Cu3Au-type ScPt3 by DFT (PBEsol) → compression modulus 228 GPa
orthorhombic Sr2ScGaO5 by r2SCAN+rVV10 → formation energy from the elements -3.13 eV atom⁻¹
Ag3AuCd in P21/m, no. 11, (102) face by r2SCAN meta-GGA → γ_surf 0.86 J/m^2
LaGeBi in Cmcm, no. 63 by r2SCAN meta-GGA → volumetric mass density 8.09 g/cm^3, formation energy ΔE_cp relative to the most competing phases 53 meV per atom, crystal binding energy relative to isolated atoms 4.19 eV atom⁻¹, total density of states (TDOS) at E_F 0.29 per eV per atom
Ag2ZnGeTe4 in I-4, no. 82 by r2SCAN meta-GGA → volume per atom 30.5 Å³ per atom
LiGeSbSe3 in P1, no. 1 by HSE06 hybrid DFT → theoretical minimum direct band gap 0.64 eV, theoretical band gap with SOC 0.60 eV
Ti2IrAl3 in P63/mmc, no. 194 by r2SCAN meta-GGA → compression modulus 152 GPa
Ba2SiS4 in P21/m, no. 11 by HSE06 hybrid DFT → theoretical band gap 4.13 eV
ordered CuAlSe1.5S0.5 in C2, no. 5, Ge dopant on a S site by r2SCAN, against HSE06's band edges → donor ionization energy 1.74 eV, acceptor level position above E_v 1.36 eV, depth of the deepest CTL from the closest band edge 1.10 eV, defect emission peak energy 1.18 eV, classical capture barrier 1.85 eV
RhPS in P213, no. 198 by the study of doping limits (r2SCAN+rVV10, against HSE06's band edges) → n-type doping limit (E_CBM − E_F) -0.24 eV, p-type Fermi level limit above E_v 0.11 eV
Zr3N in P6322, no. 182, (11-21) face by r2SCAN meta-GGA → γ_surf 1.91 J/m^2
Ca4Nb2O9 in P21/c, no. 14 by HSE06 hybrid DFT → theoretical band gap 4.95 eV
Sc4TaN5 in P63/mmc, no. 194, (10-12) face by r2SCAN+rVV10 → γ_surf 2.75 J/m^2
Al2S3 in Cc, no. 9, (010) face by r2SCAN meta-GGA → γ_surf 0.53 J/m^2
Y4Ga2O9 in P21/c, no. 14 by the study of doping limits (r2SCAN, against HSE06's band edges) → n-type doping limit (E_CBM − E_F) 1.14 eV, p-type Fermi level limit above E_v 1.28 eV
TiTaSb in I4/mmm by DFT-LDA → theoretical band gap 0.00 eV
Sc3ZrO in P4/mmm, no. 123, (112) face by r2SCAN meta-GGA → γ_surf 1.34 J/m^2
In2GeS in I-42d by r2SCAN meta-GGA → volume per atom 27.8 Å³ per atom
HgIn2O4 in Fd-3m, no. 227 by r2SCAN meta-GGA → formation energy from the elements -1.42 eV atom⁻¹
Ti6ZnSb in Pm-3, no. 200, (210) face by DFT (PBEsol) → E_vac − E_F 3.92 eV
Ca7PdSn16O32 in Cm by r2SCAN meta-GGA (remark: the magnetic order is undecided) → net spin moment 0.04 μB/atom
CaHgO2 in R-3m, no. 166 by G0W0 with spin-orbit coupling → theoretical band gap 4.31 eV
CuScSe2 in C2/m, (100) surface by r2SCAN+rVV10 → γ_surf 0.48 J/m^2
Co5Ni7 in P4/mmm, no. 123 by r2SCAN meta-GGA → volumetric mass density 9.20 g/cm^3, formation energy ΔE_cp relative to the most competing phases 18 meV per atom, crystal binding energy relative to isolated atoms 4.69 eV atom⁻¹, total density of states (TDOS) at E_F 0.83 per eV per atom
MgFeCrO4 in P4122 by r2SCANh → largest atom-resolved magnetic moment 3.78 μB, saturation magnetisation μ_0M_s 0.33 T, energy of the lowest non-ferromagnetic order relative to the ferromagnetic state -126 meV per magnetic atom
Bi2Ti4O11 in C2/c, no. 15 by HSE06 hybrid DFT → formation energy from the elements -2.61 eV atom⁻¹
Hf3Tc2In in P4/mmm by r2SCAN meta-GGA → compression modulus 150 GPa
MoRu3P2 in Pmc21 by r2SCAN meta-GGA → compression modulus 272 GPa
Li2PdAl in F-43m, no. 216, (111) face by r2SCAN meta-GGA → γ_surf 0.81 J/m^2
Ni5Ge3 in C2/c, no. 15 by r2SCAN meta-GGA → majority-minus-minority spin polarisation of the current 0.00 %, minimum directional plasma frequency 3.18 eV, largest plasma energy ħω_p along any direction 3.62 eV, ρλ 14.1 10⁻¹⁶ Ω m², resistivity × electron MFP, best axis 13.0 10⁻¹⁶ Ω m², product of bulk resistivity and mean free path along the least favourable axis 15.3 10⁻¹⁶ Ω m²
clinopyroxene SrMnGe2O6 by HSE06 hybrid DFT → theoretical band gap 2.99 eV [observed: band gap = 3.39 eV (powder, diffuse reflectance)]
Ta7Mo5 in Cmmm, no. 65 by r2SCAN meta-GGA → theoretical band gap 0.00 eV